tetragonal Rb2BrF (space group P4/mmm); PBEsol; mean atomic volume 33 Å^3/atom
trigonal Ru2CuNi (space group P3m1); LDA; enthalpy of formation 0.1 eV atom⁻¹
zinc telluride; PBEsol; mean atomic volume 28 Å^3/atom; vs measured: volume = 28.08 Å³/atom (diffraction)
Ca3GeP (space group Pm-3m); PBE; enthalpy of formation -0.6 eV atom⁻¹